Simulation summary

r²SCAN+rVV10 predicts that Dy4MgS7 (Cm) (remark: 4f moments left out) has a net magnetic moment μ of 0.00 μ_B/atom.
r²SCAN, with independent particles gives Pr5Os2Ag (I4/mcm) a film extinction coefficient at 193 nm of 2.01, a film n at 193 nm of 1.11 and a layer thickness d (OD = 3, λ = 193 nm) of 56 nm.
perturbation theory (r²SCAN) predicts that Ag2MgGeS4 (I-4) has an ion-clamped dielectric constant passed to AMSET of 5.7.
r2SCAN predicts that beta-nickel diarsenide has a density ρ of 7.10 g/cm^3, an E_hull (compound itself excluded from the hull) of -55 meV/atom, an atomisation energy per atom of 3.74 eV per atom and a total density of states (TDOS) at E_F of 0.39 per eV per atom. In experiments on it, the density is 7.088 g/cm³ (rammelsbergite, 299 K, X-ray cell volume).
r2SCAN predicts that W2Mo5 (R-3m) has a minimum over directions of the r2SCAN phonon-limited resistivity ρ at 300 K of 5.99 μΩ-cm.
r2SCAN predicts that Ca2AlF7 (Pnma) has a density ρ of 3.12 g/cm^3, an E_hull (compound itself excluded from the hull) of 1 meV/atom and an atomisation energy per atom of 5.48 eV per atom.
r2SCAN gives Lu2ZnS4 (Pnma) a compression modulus of 74 GPa.
Meep, on r²SCAN with the gap of HSE06 predicts that Aurivillius-phase BBN has a zone efficiency of a planar lens at 532 nm of 54.3 %.
HSE06 gives chalcopyrite silver aluminum ditelluride (element: Ag) a mean binding energy of silver atoms in the host's interstices of -0.37 eV, a volume expansion upon Ag insertion of 54.7 %, an E_hull of the Ag-filled phase (that phase excluded from the hull) of 187 meV/atom and a calculated bandgap of the Ag-filled structure of 0.00 eV.
Boltzmann equation in r²SCAN+rVV10 gives Mg2CdTe3 (Cc) a ratio of the largest to the smallest principal lattice thermal conductivity at 300 K in r2SCAN with van der Waals interactions of 1.13, a κ_lat along the lowest-conductivity axis (T = 300 K, r2SCAN+rVV10) of 4.28 W m⁻¹ K⁻¹, an average frequency-normalised phonon broadening at 300 K from r2SCAN including dispersion interactions of 1.2 % and a directionally averaged lattice thermal conductivity κ_L at 300 K from the r2SCAN phonon BTE of 4.48 W m⁻¹ K⁻¹.
AMSET without the carriers' screening of phonons (r²SCAN's bands fitted to HSE06's, with spin-orbit coupling) predicts that ε-silver vanadium oxide has a POP share of the total electron scattering rate at 900 K (pure crystal) of 97 %, an AMSET n-type PF_best/PF_worst at 900 K and the optimal doping for the best axis of 1000, a (S²σ)_max along the best-performing axis (n-type, T = 900 K, AMSET) of 9.1 μW/(cm K²), an electrical conductivity at an electron concentration of 10¹⁹ cm⁻³ and 900 K (AMSET) of 1 S/cm and an AMSET-calculated mobility at 900 K for an electron concentration of 10¹⁹ cm⁻³ of 1 cm² V⁻¹ s⁻¹.
r2SCAN predicts that Mn2CoGe3 (Cmmm) has a net magnetic moment μ of 0.00 μ_B/atom.
HSE06 gives cotunnite-type thorium disulphide a calculated energy band gap of 1.68 eV.
r²SCAN+rVV10 gives ordered Mg0.75Zn0.25Se (P-43m) a lattice thermal conductivity along the most conductive direction at 300 K (BTE, r2SCAN) of 15.57 W m⁻¹ K⁻¹.
HSE06 predicts that Ag2HgGeTeS3 (Cm) has a calculated smallest direct gap of 0.87 eV.
r2SCAN gives Ba5Mg4Zn4 (I4/m) a V/N of 32.5 Å³ per atom.
r²SCAN+rVV10 gives Mo9NiSi6 (I-42m) a principal plasma energy ratio ħω_p,mid/ħω_p,max of 0.77, an integrated solar absorptance A_sol of an optically flat surface of 38 %, a T_vis (daylight, 10 nm thick film) of 19 %, a −ε′/ε″ (633 nm) of 0.11, a R at 633 nm of 60 % and a reflectance difference between polarizations at 633 nm of 2 points.
Boltzmann equation in the hybrid HSE06, with O's mass set to 300 gives AlGeO3 (P-31m) (temperature: 300, mass of: O, mass: 300.0) a wave-like tunneling fraction of κ_L at 300 K from the HSE06 Boltzmann transport equation with one element's atomic mass altered of 1.57 %, a 4ph share of the total scattering rate of heat-carrying phonons at 300 K (HSE06 phonon BTE, mass substitution on one element) of 2.7 %, a κ_L-weighted median phonon MFP at 300 K (HSE06 BTE, one element's atomic mass modified) of 172.8 nm, an a-axis lattice thermal conductivity at 300 K (BTE, HSE06, atomic mass of one element modified) of 19.36 W m⁻¹ K⁻¹, a lattice thermal conductivity along the b axis at 300 K from the Boltzmann transport equation in HSE06 with the atomic mass of one element changed of 19.36 W m⁻¹ K⁻¹ and a lattice thermal conductivity along the c axis at 300 K (BTE, HSE06) with the atomic mass of one element altered of 13.42 W m⁻¹ K⁻¹.
r2SCAN gives In2AlP3 (Imm2) an ε_∞ (r2SCAN) of 8.71.
Boltzmann equation in the hybrid HSE06 gives Sc2ZrO5 (Cmc21) a relative weight of the Wigner coherence term in κ_lat at 300 K (BTE with the HSE06 hybrid functional) of 3.77 %, an anisotropy factor κ_lat(max)/κ_lat(min) at T = 300 K from the BTE with the HSE06 hybrid functional of 1.36, a lattice thermal conductivity along the least conductive direction at 300 K (BTE, HSE06) of 10.71 W m⁻¹ K⁻¹, a phonon ⟨Γ/ω⟩ at 300 K (HSE06, BTE) of 1.66 % and an orientation-averaged phonon thermal conductivity at 300 K calculated with the HSE06 hybrid functional of 13.1 W m⁻¹ K⁻¹.
r²SCAN, from the Fermi surface predicts that Y2Ni2Sn (Immm) has a mean free-carrier plasma frequency ω_pl of 3.61 eV.
r2SCAN predicts that AgGe3Te4 (Pm) has a net magnetic moment μ of 0.00 μ_B/atom.
r²SCAN+U gives mullite-type YMn2O5 (temperature: 100) (remark: without scattering by spins) a maximum directional κ_L at 100 K from the r2SCAN+U phonon Boltzmann transport equation of 73.69 W m⁻¹ K⁻¹, a κ_l,avg (100 K, isotopically pure, BTE, r²SCAN+U) of 59.41 W m⁻¹ K⁻¹, a BTE-calculated LTC along the a axis at 100 K using r2SCAN+U of 42.37 W m⁻¹ K⁻¹, a b-axis κ_L at 100 K from the phonon BTE with r2SCAN+U of 61.54 W m⁻¹ K⁻¹ and a phonon thermal conductivity in the c direction at 100 K from the BTE with r2SCAN+U force constants of 73.69 W m⁻¹ K⁻¹.
r²SCAN+U predicts that VSb2O5 (Pnma) has a density ρ of 5.16 g/cm^3 and an E_hull (compound itself excluded from the hull) of 15 meV/atom. Experimentally, it has a density of 5.26 g/cm³ (stibivanite-2O, calculated from X-ray cell).
the bands' velocities (r²SCAN, with PBEsol's spin-orbit correction) predicts that HfRhGe (Pnma) has an unscreened plasma frequency ω_p from the r²SCAN functional of 2.93 eV.
r²SCAN's bands fitted to HSE06's (with spin-orbit coupling) gives defect chalcopyrite zinc gallium sulfide an E_g used (HSE06+SOC) of 3.57 eV.
r²SCAN+rVV10 gives CsCl-type ScPd a V/N of 17.7 Å³ per atom. Measurements on it find a volume of 17.69 Å³/atom (diffraction).
r2SCAN gives a (100)-oriented surface of gamma-nickel a workfunction of 4.96 eV. In the lab, the (100) surface of Ni (Fm-3m) shows a work function of 5.2 eV (fcc, (100) face, UPS).
r2SCAN gives a (10-10)-oriented surface of V2GaC MAX phase a surface energy of 2.09 J/m2.
DD-RSH-CAM with spin-orbit coupling predicts that Cd2SnSe4 (I-4) has an offset of the lowest direct gap above the band gap calculated with DD-RSH-CAM of 0.00 eV.
strained cells' stresses (r²SCAN+rVV10) gives rock-salt magnesium monosulfide a longitudinal modulus used as AMSET input of 162 GPa.
r2SCAN gives a (001)-oriented surface of NaIrIn5 (P4/mmm) a workfunction of 3.31 eV.